Computed values

vdW-DF-C09 gives monoclinic InCl3 (No. 12) a mean atomic volume of 25.7 Å3/atom.
PET-OMat-S (machine-learned potential) gives cubic Sr2UNiO6 (No. 225) a mean atomic volume of 14.1 Å3/atom.
PET-OMat-S (machine-learned potential) gives orthorhombic V6CrOsRu4 (No. 71) a mean atomic volume of 13.4 Å3/atom.
PET-OMat-S (machine-learned potential) gives tetragonal FeRh2Al3 (No. 123) a mean atomic volume of 12.9 Å3/atom.
HSE06 predicts that cubic ZrS2 (No. 227) has a mean atomic volume of 23.8 Å3/atom.
HSE06 gives monoclinic BaAgCuSeS (No. 12) a mean atomic volume of 23.5 Å3/atom.
MACE-MPA-0 (machine-learned potential) gives rhombohedral Sc2Hf2Zr (No. 166) a mean atomic volume of 23.2 Å3/atom.
r²SCAN predicts that trigonal CaIn2Ge2 (No. 164) has a mean atomic volume of 25.1 Å3/atom.
r²SCAN predicts that orthorhombic Y4Au6SiGe (No. 42) has a mean atomic volume of 21.1 Å3/atom.
r²SCAN gives Pb3SnO6 (R-3) a mean atomic volume of 14.4 Å3/atom.
Experimentally, ZrGeO4 (I41/a) has a volume of 10.41 Å³/atom (diffraction). PBEsol predicts that tetragonal ZrGeO4 (No. 141) has a mean atomic volume of 11.8 Å3/atom.
r²SCAN predicts that orthorhombic IrNi6Cu (No. 69) has a mean atomic volume of 11.2 Å3/atom.
PET-OMat-S (machine-learned potential) gives rhombohedral CsRb2Au3SbAs (No. 160) a mean atomic volume of 34.9 Å3/atom.
AM05 predicts that Cs2RuCl4Br2 (I4/mmm) has a mean atomic volume of 31.7 Å3/atom.
PBEsol predicts that monoclinic Au2Ag2Sn (No. 15) has a mean atomic volume of 18.0 Å3/atom.
PBE0 predicts that monoclinic CsTiTe2 (No. 15) has a mean atomic volume of 43.2 Å3/atom.